Computed values

DFT-PBEsol predicts that Mo3Co5 (space group Cmmm) has an electronic density of states near the Fermi level (within about 0.4 eV) of 1.041 states/eV per atom, a Voigt–Reuss–Hill shear modulus of 125.5 GPa, a VRH Young's modulus of 328.3 GPa, a highest zone-center phonon frequency of the computed cell of 272.9 cm-1, a ν (Hill average) of 0.307 and a longitudinal acoustic velocity (polycrystalline average) of 6.656 km s⁻¹.
DFT-PBEsol predicts that a Cd5S3Se2(100) slab (space group Immm) (thickness t = 3.9 Å) has a γ_surf of 0.41 J/m².
DFT-r2SCAN predicts that the (100) surface of BaMnCoP2 (space group I-4m2) (7.6 Å film) (remark: doubtful) has an electronic density of states near the Fermi level (within about 0.2 eV) of 0.314 states/eV per atom, a spin polarization near the Fermi level of 18.82 % and a maximum local spin moment of 3.575 μB.
DFT-PBEsol predicts that Hf8Sn (space group I4/mmm) has a lattice parameter a of 9.468 Å, a length of lattice vector c of 4.288 Å, a crystallographic density Dx of 13.36 g/cm3, a mean NN distance of 3.084 Å and a minimum distance between any two atoms of 3.073 Å.
DFT-r2SCAN gives VWMoGe6 (space group Fmm2) a heat of formation of -0.03 eV atom⁻¹.
DFT-HSE06 predicts that neutral Va_{Ti} in Zr3Ti3GeSi2 (space group P31m) (relative to the pure elements, supercell of 27 atoms) (remark: doubtful: it includes the strain energy of another functional's geometry) has an energy of formation of 3.06 eV.
r²SCAN+D3(BJ) predicts that Ti_{Ga} in LiZn2GaSe4 (space group I-42m) (site fraction 1/4) has a substitution energy E_sub of -0.48 eV.
DFT-PBEsol gives a Ga3Al2N2As3(11-20) slab (space group R3m) (thickness t = 7.3 Å) an IP of 5.14 eV.
DFT-HSE06 predicts that a ZrFeNiSi2(100) slab (space group I-4m2) (thickness t = 3.7 Å) has a theoretical band gap of 0.00 eV.
DFT-PBEsol gives the (101) surface of Co2TlSe2 (space group I4/mmm) (7.3 Å film) a theoretical band gap of 0.00 eV.
rev-vdW-DF2 predicts that a Zr2MoRh(110) slab (space group Fm-3m) (thickness t = 4.6 Å) (remark: doubtful: it includes the strain energy of another functional's geometry) has a γ_surf of 2.12 J/m².
HSE03 predicts that a Nb5Sn(100) slab (space group Cmmm) (thickness t = 9.2 Å) has a theoretical band gap of 0.00 eV.
As measured, Ba2In2O5 (Ima2) has an optical gap of 2.94 eV (at an unstated temperature, by diffuse reflectance spectroscopy, on a polycrystal). DFT-r2SCAN gives a neutral In vacancy in Ba2In2O5 (space group C2/c) (36-atom cell) a theoretical maximum bandgap in the neighbourhood of the Fermi energy of 0.464 eV and a theoretical highest occupied to lowest unoccupied eigenvalue gap of 0.464 eV.
DFT-r2SCAN gives La_{Ca} in Ba3Ca (space group C2/m) (site fraction 1/8) a lattice parameter a of 8.818 Å, a unit cell dimension b of 8.821 Å, a length of lattice vector c of 13.05 Å, a ⟨dNN⟩ (dopant site, 12-fold coordination) of 4.346 Å and a volume change per atom of -1.159 %.
Experimentally, unstrained BaAl4 (BaAl4 type, I4/mmm) has a = 4.57, c = 11.25 Å. DFT-PBEsol gives BaAl4 (space group I4/mmm) (under -1.5% of biaxial strain in the (001) plane) a lattice parameter a of 4.442 Å and a length of lattice vector c of 11.37 Å.
DFT-r2SCAN predicts that the (110) surface of La5AgIn4 (space group P4/mmm) (10.4 Å film) has a theoretical band gap of 0.00 eV.
r²SCAN+SOC gives Ru2Rh3Pt4 (space group C2/m) a theoretical band gap of 0.00 eV.
DFT-r2SCAN gives a LiCrSe2(10-10) slab (space group P-3m1) (thickness t = 9.5 Å) an electron affinity (EA) of 5.22 eV.
DFT-r2SCAN predicts that Mg2Cd2ZnS5 (space group Cm) has a heat of formation of -1.19 eV atom⁻¹.
DFT-PBEsol predicts that Cu2SnTeS2 (space group Cc) has a volume of 22.0 Å^3/atom.
OFR2 gives neutral Va_{N} (site 5 of 5) in Ga6N5Sb (space group Pm) (relative to the pure elements, supercell of 24 atoms) (remark: doubtful: it includes the strain energy of another functional's geometry) an energy of formation of 2.13 eV.
PET-OMAD-S+D3(BJ) (machine-learned potential) gives a two-dimensional structure of Sb6STe8 (space group Cm) (2-layer-thick film) a cleavage energy of 0.78 J/m².
DFT-r2SCAN gives CrRu5 (space group Cm) an electronic density of states near the Fermi level (within about 0.2 eV) of 0.892 states/eV per atom, a Voigt–Reuss–Hill shear modulus of 190.5 GPa, a VRH Young's modulus of 478.7 GPa, a ν (Hill average) of 0.256, a longitudinal acoustic velocity (polycrystalline average) of 7.050 km s⁻¹ and a transverse wave speed cT in a polycrystalline solid of 4.036 km s⁻¹.
DFT-HSE06 predicts that a Mg2AgInSe4(010) slab (space group Cm) (thickness t = 8.5 Å) has a theoretical Eg (direct) of 2.234 eV.
MACE-MPA-0 (machine-learned potential) gives a Cs2AgCuBr6(100) slab (space group I4/mmm) (thickness t = 14.8 Å) a γ_surf of 0.08 J/m².
DFT-PBEsol gives Sc_{Y} in Y2Co3Ge (space group R-3m) (site fraction 1/8) an electronic density of states near the Fermi level (within about 0.4 eV) of 1.100 states/eV per atom.
r²SCAN+D3(BJ)-ATM gives Te_{I} (5-fold site) in KSnFI2 (space group P21/m) (site fraction 1/12) a total magnetic moment per cell of 1 μB and a maximum local spin moment of 0.263 μB.
DFT-HSE06 gives the (100) surface of YSc2N3 (space group P4/nmm) (9.8 Å film) an electron affinity (EA) of 2.15 eV.
PBEsol+D3(BJ) gives As_{Se} (site 2 of 4) in PbCd5Se6 (space group R3) (site fraction 1/24) (remark: doubtful: it includes the strain energy of another functional's geometry) a substitution energy E_sub of 1.59 eV.
DFT-r2SCAN predicts that neutral Va_{F} in Li2HfF6 (space group P-31m) (periodic cell with 27 atoms) has a total magnetic moment per cell of 1 μB and a maximum local spin moment of 0.110 μB.
DFT-HSE06 gives neutral C_{i} in Rh2ZnIn5 (space group P42/m) (periodic cell with 32 atoms) an electronic density of states near the Fermi level (within about 0.4 eV) of 0.224 states/eV per atom.
MEAM (force field) gives CoCu2 (space group P2/m) a Voigt–Reuss–Hill shear modulus of 63.58 GPa, a VRH Young's modulus of 169.0 GPa, a ν (Hill average) of 0.329, a longitudinal acoustic velocity (polycrystalline average) of 5.332 km s⁻¹, a transverse wave speed cT in a polycrystalline solid of 2.690 km s⁻¹ and a ΘD (elastic) of 395.3 K.